DFT results

Crystal & Space group & Case & Method & Volume [Å³/atom] & experimental value \\
\hline
LaHg2Al & Fm-3m & - & DFT-PBEsol & 23.6 & - \\
TaRh$_2$Al$_5$ & Cm, No. 8 & - & DFT-PBEsol & 14.9 & - \\
Fe3As & Pm-3n & - & MACE-MPA-0 (machine-learned potential) & 12.1 & - \\
Pt$_5$Cu$_2$Al$_7$ & Cmmm, No. 65 & - & DFT-PBEsol & 13.9 & - \\
ZrSn$_2$PtSe$_8$ & P2/m, No. 10 & at 3 GPa & r2SCAN+D3(BJ) & 23.5 & - \\
FeNbF$_6$ & Fm$\bar{3}$m, No. 225 & at 6 GPa & DFT-r2SCAN & 15.1 & FeNbF6 (R-3) at ambient pressure: volume = 14.85 Å³/atom (diffraction) \\
NbV$_3$Mo$_2$Si$_2$ & Pmm2, No. 25 & - & DFT-PBEsol & 13.8 & - \\
ZrSiS$_4$ & I4$_1$/amd, No. 141 & - & DFT-PBEsol & 20.8 & - \\